Task: estimate the r2SCAN+rVV10//rev-vdW-DF2 result for the reaction Ni(EtCp)2* → Ni(EtCp)* + (EtCp)* on Ni-terminated δ-Ni2Si(100) (axes b < a < c) (remark: the same calculation in rev-vdW-DF2 missed its lab check; the path may rise further; only an estimate, as no saddle converged).
Answer: activation barrier relative to the adsorbed reactant 0.74 eV and transition-state level on the energy profile, with the gas-phase reactant as zero -1.26 eV

Q: What does LAK on r2SCAN geometries give for a Zn atom (bonded to 4 O; 3.28 Å from the defect) at an O vacancy holding two H (charge +2; as one H on metal and a hydroxyl; the missing O was bonded to 1 In and 3 Zn; nearest metals Zn at 1.9 Å, Zn at 2.2 Å, In at 2.3 Å, Zn at 2.8 Å and Zn at 3.1 Å) in a-In-Zn-O (cation ratio In:Zn = 1:5) (remark: such values missed their lab check; a learned potential made the glass; the sign means little, as η is near 1)?
A: The C_Q (e²qQ/h) of ⁶⁷Zn is -26.6 MHz.

Task: estimate the r2SCAN+rVV10 result for the band of the N-H stretch of hydrogen-bonded NH bonded to two Si (one mode per cell) at the reacting site after the step N-H* + SiMe3Cl → N-SiMe3* + HCl on β-Si3N4(0001) with 6.0 NH2 and 6.0 NH per nm² (1.5 nm² cell) (remark: the product may have lower forms).
Answer: avg. bond length (stretching bonds) 1.026 Å, interatomic force constant along the bond axis, from the Cartesian Hessian 35.3 eV/Å² and H···N hydrogen bond distance 1.91 Å

Task: estimate the HSE06 on r2SCAN geometries result for a Ga atom (bonded to 4 O; 3.78 Å from the defect) at an O vacancy holding one H (charge -1; as H on metal; the missing O was bonded to 1 In and 2 Zn; nearest metals In at 1.7 Å, Zn at 1.8 Å, Zn at 1.9 Å, Zn at 2.5 Å and Zn at 3.2 Å) in InGaZnO4 (amorphous, low density, 5.24 g/cm³) (remark: such values missed their lab check; a learned potential made the glass; metals trap two of the electrons, and in HSE06 such forms are almost never as stable as charge +1).
Answer: ⁷¹Ga quadrupolar coupling constant C_Q 14.6 MHz

Q: What does detailed balance with unit sticking on rev-vdW-DF2 give for adsorbed TaCl3 on Si-terminated TaSi2(10-12) (remark: this method missed its lab check on binding energies; the surface itself rearranges)?
A: The log10(kd/s⁻¹) for desorption at 200 °C is -27.3, the log10(kd/s⁻¹) for desorption at 300 °C is -19.5 and the log10(kd/s⁻¹) for desorption at 400 °C is -14.0.

Task: estimate the r2SCAN+rVV10 result for a 6-atom Co cluster on Ag(111) (unreacted with the surface) (remark: this method missed its lab check).
Answer: energy of the heaped or upright form less the flat-lying form -0.09 eV

Q: What does transition-state theory on ωB97M-V//r2SCAN+rVV10 give for bis(cyclopentadienyl)ruthenium adsorbed on a full inhibitor layer of acetic acid (bound by AcOH + OH* → C2H3O2* + H2O; 3.4 per nm²) on amorphous SiO2 with 4.1 OH/nm² (10 Pa gas pressure, 1.45 nm² cell) (remark: not checked against measurements; one patch of a glass that a learned potential made; the slab has a lower form; with estimated vibrations)?
A: The log10 of the equilibrium fractional coverage by the intact molecule at 250 °C, ignoring reactions is -6.0.

Q: What does ωB97M-V/SMD//B3LYP-D4 give for the solution-phase reaction H3PO4 + Si(OH)2(CH2Cl)(OSiH3) → Si(OH)2(CH2Cl)(OP(O)(OH)2) + SiH3(OH) (solvent: water) (1 molar in pure water, molecules treated as undissociated, explicit solvent omitted) (remark: checked against only a few measurements)?
A: The reaction Gibbs energy ΔrG at 25 °C is 10.9 kJ/mol and the electronic energy change of the reaction is 7.5 kJ/mol.

Task: estimate the DFT (r2SCAN) result for the polar Pca2₁ phase of Hf0.5Zr0.5O2 with 6.25 cat.% Ti ((111) thin film, in-plane biaxial strain -1%, one Hf15Zr15Ti2O64 quasirandom supercell, homogeneous ferroelectric switching along the Pbcm path in which O²⁻ penetrates the cation planes) (remark: not checked against measurements).
Answer: ferroelectric switching barrier 141.4 meV per formula unit, ΔE between final and initial polarization states, E_final − E_initial, with dopants kept on their original sites -1.0 meV per formula unit and half the switched polarization along c 68.7 μC cm⁻²

Q: What does DFT (r2SCAN) give for vanadium aluminum carbide (No. 194)?
A: The cell parameter a is 2.886 Å, the lattice parameter c is 13.119 Å and the E_form (against diamond) is -0.62 eV atom⁻¹.
In the lab, it shows a = 2.918 Å (powder, X-ray diffraction).

Q: What does LDA on r2SCAN+rVV10 geometries give for a free-standing (100) slab of polar orthorhombic (Pca21) ZrO2 with 6 cation layers (polar axis ∥ c, double-sided H2O adsorption at 3 per 26 Å² per face) (remark: not checked against measurements; some molecules are loosely bound and turn easily; sensitive to the arrangement of H)?
A: The size of the vacuum-level shift from one face to the other is 0.04 eV.

Q: What does RPBE-D3//r2SCAN+rVV10 give for AlCl3 adsorbed on fluorinated MgO(111), with 13.1 bridging F per nm² (1.09 intact molecules per nm²) (remark: not checked against measurements)?
A: The adsorption energy relative to ½ Al2Cl6 is 0.00 eV.

Q: What does r2SCAN + Landauer transport give for the bcc Mo Σ9 (114)[1-10] symmetrical tilt grain boundary containing Mg (Mo-site substitution, solute areal density 1.19 nm⁻²) (remark: this method missed its lab check on pure metals' clean boundaries; may not be converged)?
A: The segregation-induced change in GB specific resistance is 0.014 fΩ m², the AR is 0.905 fΩ m², the average reflection probability R is 52.7 % and the Landauer conductance per unit area is 0.5821 ×10¹⁵ S/m².

Task: estimate the transition-state theory on rev-vdW-DF2//r2SCAN+rVV10 result for the reaction Hf(NO3)4 → HfN4O12* (with its ring open) at a full inhibitor layer of acetic acid (bound by AcOH → C2H3O2* + ½ H2; 7.4 per nm²) on W(110) (clean surface) (10 Pa gas pressure, 1.48 nm² cell) (remark: not checked against measurements; a higher saddle may lie on the way; an unconfirmed saddle; its electronic state is in doubt; other bonds change too; the adsorbed precursor is ionized, so this holds only at about one per cell; the inhibitors move aside, over an unknown barrier; with estimated vibrations).
Answer: log₁₀ of the net reaction rate per surface site (s⁻¹) at 150 °C, side reactions ignored 1.6, log₁₀ of the net reaction rate per surface site (s⁻¹) at 250 °C, side reactions ignored 0.7 and log₁₀ of the net reaction rate per surface site (s⁻¹) at 350 °C, side reactions ignored 0.2

Q: What does LAK on r2SCAN geometries give for an O atom (bonded to 1 In, 2 Ga and 1 Zn; 2.80 Å from the defect) at an O vacancy holding one H (charge -1; as H on metal; the missing O was bonded to 2 In, 1 Ga and 1 Zn; nearest metals Ga at 2.1 Å, In at 2.1 Å, Zn at 2.4 Å, In at 2.5 Å and In at 3.6 Å) in amorphous 3:2:1 indium-gallium-zinc oxide (remark: such values missed their lab check; a learned potential made the glass; metals trap two of the electrons, and in HSE06 such forms are almost never as stable as charge +1; includes a lasting rearrangement of the glass)?
A: The NQCC C_Q for ¹⁷O is 3.19 MHz.

Q: What does DFT (r2SCAN) give for a Zn atom (bonded to 4 O at 1.94 to 2.02 Å) in amorphous In-Zn oxide (In:Zn = 1:3) (defect-free, quenched sample 3) (remark: such values missed their lab check; a learned potential made the glass)?
A: The C_Q (e²qQ/h) of ⁶⁷Zn is 16.1 MHz and the electric field gradient asymmetry parameter is 0.78.

Task: estimate the HSE06 on r2SCAN geometries result for an O atom (bonded to 2 In and 1 Ga; 3.28 Å from the defect) at interstitial H (charge +1; as a hydroxyl; nearest metals In at 2.6 Å, In at 2.7 Å, In at 2.8 Å, Ga at 2.9 Å and In at 3.5 Å) in a-In-Ga-O (cation ratio In:Ga = 3:1) (remark: such values missed their lab check; a learned potential made the glass).
Answer: NQCC C_Q for ¹⁷O 5.87 MHz

Q: What does harmonic transition-state theory on optB88-vdW//rev-vdW-DF2 give for Ni(cyclo[CCHCHCHCH])(NO)* → Ni(NO)* + cyclo[CCHCHCHCH]* on the Al/Ni-terminated NiAl(110) surface (remark: the same calculation in rev-vdW-DF2 missed its lab check on barriers; the barrier may be too low, as DFT didn't follow the whole path; DFT didn't follow the whole path)?
A: The lg(k_fwd/s⁻¹) at 200 °C is -2.8, the lg(k_fwd/s⁻¹) at 300 °C is 0.0, the lg(k_fwd/s⁻¹) at 400 °C is 2.0 and the log10 of the backward rate constant in site⁻¹ s⁻¹ at 300 °C and unit coverages is 5.8.

Q: What does ωB97X-D3(BJ) give for the transition state of the gas-phase reaction MoCl5 + HOSiH2OSiH2OH → Mo(OSiH2OSiH2OH)Cl4 + HCl (doublet path; second reactant: a molecular model of a pair of neighbouring silanols; surface modeled: silica)?
A: The r_H–Cl (forming bond) is 1.48 Å and the Mayer bond order between the bond-forming H and Cl atoms is 0.59.

Q: What does DFT (r2SCAN) give for an O atom (neighbours Ga at 1.82 Å (which has 4 O), Zn at 1.88 Å (4 O), Zn at 1.93 Å (4 O); 2.53 Å from the defect) at an O vacancy holding two H (charge +1; as two H on metals; the missing O was bonded to 2 Ga and 1 Zn; nearest metals Ga at 2.0 Å, Zn at 2.0 Å, Ga at 2.4 Å, Zn at 3.1 Å and Ga at 3.2 Å) in a-Ga-Zn-O (cation ratio Ga:Zn = 1:1) (remark: a learned potential made the glass; the structure isn't a minimum in HSE06; this form is never the stable one in HSE06)?
A: The atomic s spin population ρs in the PAW sphere is 0.003 electrons and the p spin population ρp inside the atom's PAW sphere is 0.065 electrons.

Q: What does r2SCAN + Boltzmann transport with a constant mean free path give for HfGa (Pbcm) (r2SCAN structure, axes c < b < a) (remark: this method missed its lab check; so anisotropic that a polycrystal's value can lie far from the mean)?
A: The effective carrier density derived from the magnitude of the averaged Hall coefficient at 295 K is 1.38 ×10²² cm⁻³ and the μ_Hall/ℓ (T = 295 K, MFP ℓ in nm) is 1.52 cm2/V·s.

Q: What does HSE06+rVV10 on r2SCAN+rVV10 geometries give for free-standing monolayer 1H-MoS2 with two S vacancies, one in each face and as close as they can be, at 6% biaxial tension (sheet supercell, N_atoms = 79)?
A: The HOMO energy relative to the vacuum level is -6.10 eV and the lowest unoccupied molecular orbital (LUMO) energy with respect to vacuum is -5.48 eV.

Task: estimate the PBEsol + Boltzmann transport with a constant mean free path result for Y3Ni6Al2 (Im-3m) (r2SCAN structure) (remark: not checked against measurements).
Answer: three-axis average of the transverse orbital MR at a field-mean free path product of 100 T nm 4.3 %, three-axis average of the transverse orbital MR at a field-mean free path product of 1000 T nm 76 %, longitudinal Lorentz-force magnetoresistance Δρ/ρ0 (three-axis mean, B × mean free path = 100 T nm) 2.5 % and longitudinal Lorentz-force magnetoresistance Δρ/ρ0 (three-axis mean, B × mean free path = 1000 T nm) 31 %

Q: What does r2SCAN with spin–orbit coupling + Boltzmann transport with a constant relaxation time give for ZrNiAl-type LaPdSn (after r2SCAN structural relaxation) (remark: the same calculation in r2SCAN missed its lab check on Hall coefficients for a constant mean free path; so anisotropic that a polycrystal's value can lie far from the mean)?
A: The ordinary Hall coefficient R0 at 295 K in a weak field parallel to a (negative for electron-like carriers) is 6.93 ×10⁻¹⁰ m³/C, the low-field ordinary Hall coeff. (295 K, B ∥ c, n-type negative) is -23.8 ×10⁻¹⁰ m³/C and the ordinary Hall coefficient R0 in the weak-field limit at 295 K, averaged over directions (negative for electron-like carriers) is -3.32 ×10⁻¹⁰ m³/C.